Simulation summary

Zn2Mo3O8 (P63mc) was studied in DD-r²SCANH (remark: doubtful: this method may have relaxed the cell to another structure than the given one), where its calculated largest spacing between adjacent energy levels near the Fermi level equals 1.730 eV and its calculated highest occupied to lowest unoccupied eigenvalue gap equals 1.730 eV. Measurements on Zn2Mo3O8 (P63mc) find a band gap of 1.75 eV (polar hexagonal A2Mo3O8 (kamiokite type), single crystal, optical transmittance).
Within HSE06, the neutral point defect Vac_Al (site 2 of 6) in Al₃PAsSb (P1) (48 atoms per supercell) is found to have a calculated largest spacing between adjacent energy levels near the Fermi level of 0.956 eV and a calculated highest occupied to lowest unoccupied eigenvalue gap of 0.000 eV.
The point defect Ir_Mg in wurtzite MgTe (x_Ir = 2.78%) was studied in HSE06, where its calculated largest spacing between adjacent energy levels near the Fermi level equals 1.696 eV, its calculated highest occupied to lowest unoccupied eigenvalue gap equals 1.696 eV, its total spin moment ms of the cell equals 3 Bohr magnetons and its maximum spin magnetic moment on a single atom equals 1.691 Bohr magnetons. Experimentally, undoped MgTe (β, wurtzite, P63mc) has a band gap of 3.49 eV (direct).
The point defect Sb_Se (3-fold site) in Cs₂BaCd₂Se₄ (C2/m) (1 in every 12 substituted) was studied in HSE06, where its calculated largest spacing between adjacent energy levels near the Fermi level equals 1.291 eV, its calculated highest occupied to lowest unoccupied eigenvalue gap equals 0.895 eV, its total spin moment ms of the cell equals 1 Bohr magnetons and its maximum spin magnetic moment on a single atom equals 0.399 Bohr magnetons.
A neutral Pt vacancy (site 2 of 3) in Ti5Pt5Ge3Si2 (Imm2) (30-atom cell) was studied in HSE06, where its calculated largest spacing between adjacent energy levels near the Fermi level equals 0.855 eV and its calculated highest occupied to lowest unoccupied eigenvalue gap equals 0.855 eV.
Within BLYP, CsLi₂BiBr₆ (R3̄) is found to have a calculated largest spacing between adjacent energy levels near the Fermi level of 3.389 eV and a calculated highest occupied to lowest unoccupied eigenvalue gap of 3.389 eV.
The point defect Fe_Zn in stannite Cu₂ZnSnS₄ (1 in every 4 substituted) was studied in HSE06, where its calculated largest spacing between adjacent energy levels near the Fermi level equals 1.278 eV, its calculated highest occupied to lowest unoccupied eigenvalue gap equals 1.278 eV, its total spin moment ms of the cell equals 4 Bohr magnetons and its maximum spin magnetic moment on a single atom equals 3.525 Bohr magnetons.
Within EV93, the neutral point defect Vac_Se in ordered HgS₀.₂₅Se₀.₅Te₀.₂₅ (I4̄2m) (32 atoms per supercell) is found to have a calculated largest spacing between adjacent energy levels near the Fermi level of 0.720 eV and a calculated highest occupied to lowest unoccupied eigenvalue gap of 0.720 eV.
Within mBJ, Cd substituting for Zn in ZnIn2S2Se2 (P1) (1 in 5) is found to have a calculated largest spacing between adjacent energy levels near the Fermi level of 2.254 eV and a calculated highest occupied to lowest unoccupied eigenvalue gap of 2.254 eV.
Within HSE06, the neutral point defect Vac_Sr (10-fold site) in Sr₂OTe (P4/nmm) (32 atoms per supercell) is found to have a calculated largest spacing between adjacent energy levels near the Fermi level of 1.763 eV and a calculated highest occupied to lowest unoccupied eigenvalue gap of 1.763 eV.
The point defect Ru_Bi in SrBi₂O₆ (P3̄1m) (1 in every 6 substituted) was studied in DD-r²SCANH, where its calculated largest spacing between adjacent energy levels near the Fermi level equals 3.259 eV, its calculated highest occupied to lowest unoccupied eigenvalue gap equals 3.259 eV, its total spin moment ms of the cell equals 3 Bohr magnetons and its maximum spin magnetic moment on a single atom equals 1.889 Bohr magnetons. In experiments on undoped SrBi2O6 (P-31m), the optical gap is 2.0 eV (diffuse reflectance).
The neutral point defect Sb_V in V₄Co₅Sb₅ (I4̄) (28 atoms per supercell) was studied in HSE06, where its calculated largest spacing between adjacent energy levels near the Fermi level equals 1.219 eV and its calculated highest occupied to lowest unoccupied eigenvalue gap equals 1.219 eV.
Within DD-r²SCANH, Rb2LiAlH6 (P-3m1) is found to have a calculated largest spacing between adjacent energy levels near the Fermi level of 5.189 eV and a calculated highest occupied to lowest unoccupied eigenvalue gap of 5.189 eV.
Within HSE06, the neutral point defect Fᵢ in MgZn₅O₆ (Pm) (24 atoms per supercell) is found to have a calculated largest spacing between adjacent energy levels near the Fermi level of 2.752 eV and a calculated highest occupied to lowest unoccupied eigenvalue gap of 0.000 eV.
The neutral point defect Vac_S (4-fold site) in KAuS₃ (C2/c) (30 atoms per supercell) was studied in LDA, where its calculated largest spacing between adjacent energy levels near the Fermi level equals 1.337 eV and its calculated highest occupied to lowest unoccupied eigenvalue gap equals 1.337 eV.
Within r2SCAN, the point defect Na_Ca in ordered Sr₀.₅Ca₀.₅SnO₃ (Pmn2₁) (1 in every 4 substituted) is found to have a calculated largest spacing between adjacent energy levels near the Fermi level of 2.876 eV and a calculated highest occupied to lowest unoccupied eigenvalue gap of 0.000 eV.
MgCdZn2O4 (Cmmm) was studied in rMS-RPBEl, where its calculated largest spacing between adjacent energy levels near the Fermi level equals 1.058 eV and its calculated highest occupied to lowest unoccupied eigenvalue gap equals 1.058 eV.
Within HSE06, Al₃B₃P₄As₂ (Cm) is found to have a calculated largest spacing between adjacent energy levels near the Fermi level of 1.221 eV and a calculated highest occupied to lowest unoccupied eigenvalue gap of 1.221 eV.
Within PBEsol, the point defect Si_As in K₂CaMgAs₂ (P4̄m2) (1 in every 8 substituted) (remark: doubtful) is found to have a calculated largest spacing between adjacent energy levels near the Fermi level of 0.572 eV.
Within DD-RSH-CAM, the point defect Mg_Si (site 2 of 4) in SiO₂ (P1) (1 in every 8 substituted) (remark: doubtful) is found to have a calculated largest spacing between adjacent energy levels near the Fermi level of 6.034 eV. Experiment gives undoped SiO2 (α-quartz, P3121) a band gap of 8.9 eV.
ordered YSc₁.₅Al₀.₅N₃ (Pm) was studied in HSE03, where its calculated largest spacing between adjacent energy levels near the Fermi level equals 0.905 eV and its calculated highest occupied to lowest unoccupied eigenvalue gap equals 0.905 eV.
The point defect Sb_Si in Ag₃SiF₇ (Cm) (1 in every 4 substituted) was studied in PBEsol, where its calculated largest spacing between adjacent energy levels near the Fermi level equals 0.608 eV and its calculated highest occupied to lowest unoccupied eigenvalue gap equals 0.000 eV.
Within PBEsol, the point defect P_N (next to 4 Ge) in HfGe₅N₈ (R3̄m) (1 in every 16 substituted) is found to have a calculated largest spacing between adjacent energy levels near the Fermi level of 0.243 eV and a calculated highest occupied to lowest unoccupied eigenvalue gap of 0.243 eV.
The point defect Y_Mg in MgCN₂ (R3̄m) (1 in every 16 substituted) was studied in HSE06 (remark: doubtful: the k-mesh, or the interpolation on it, may be too coarse), where its calculated largest spacing between adjacent energy levels near the Fermi level equals 4.376 eV, its total spin moment ms of the cell equals 1 Bohr magnetons and its maximum spin magnetic moment on a single atom equals 0.154 Bohr magnetons.
Within r²SCAN+rVV10, Pb substituting for S in GaS (R-3m) (1 in 14) (remark: doubtful) is found to have a calculated largest spacing between adjacent energy levels near the Fermi level of 0.296 eV. Experimentally, GaS (3-layer polytype, R-3m) has a band gap of 2.55 eV (film, room-temperature photoluminescence).
The neutral point defect I_Te in K₂TeBr₄I₂ (C2/m) (36 atoms per supercell) was studied in HSE06, where its calculated largest spacing between adjacent energy levels near the Fermi level equals 1.079 eV, its calculated highest occupied to lowest unoccupied eigenvalue gap equals 1.079 eV, its total spin moment ms of the cell equals 1 Bohr magnetons and its maximum spin magnetic moment on a single atom equals 0.278 Bohr magnetons.
Within vdW-DF2, a neutral Na-on-In antisite in Na2BiInSe4 (P2/m) (32-atom cell) is found to have a calculated largest spacing between adjacent energy levels near the Fermi level of 0.996 eV and a calculated highest occupied to lowest unoccupied eigenvalue gap of 0.000 eV.
NaO (Cmce) was studied in HSE06, where its calculated largest spacing between adjacent energy levels near the Fermi level equals 4.468 eV and its calculated highest occupied to lowest unoccupied eigenvalue gap equals 4.468 eV.
Within HSE06+D3(BJ), γ-InSe (R3m) is found to have a calculated largest spacing between adjacent energy levels near the Fermi level of 0.692 eV and a calculated highest occupied to lowest unoccupied eigenvalue gap of 0.692 eV. Experimentally, InSe (R3m) has a band gap of 1.35 eV (layered bulk crystal, polytype not specified, optical transmission).
Within HSE06, the neutral point defect Alᵢ in In₃Al₄N₇ (Imm2) (28 atoms per supercell) is found to have a calculated largest spacing between adjacent energy levels near the Fermi level of 0.944 eV and a calculated highest occupied to lowest unoccupied eigenvalue gap of 0.000 eV.
The point defect Zn_Al (site 1 of 2) in ordered Ga₀.₄Al₀.₆N (I4/mmm) (1 in every 15 substituted) was studied in DD-RSH-CAM, where its calculated largest spacing between adjacent energy levels near the Fermi level equals 3.364 eV and its calculated highest occupied to lowest unoccupied eigenvalue gap equals 0.000 eV. As measured, Ga0.4Al0.6N (alloy, P63mc) has a band gap of 5.0 eV (film, 10 K, band-edge photoluminescence peak).
The point defect As_Ga in wurtzite GaP (1 in every 24 substituted) was studied in HSE06, where its calculated largest spacing between adjacent energy levels near the Fermi level equals 1.224 eV and its calculated highest occupied to lowest unoccupied eigenvalue gap equals 1.224 eV. Experiment gives GaP (wurtzite, P63mc) a band gap of 2.13 eV (nanostructure, 4 K).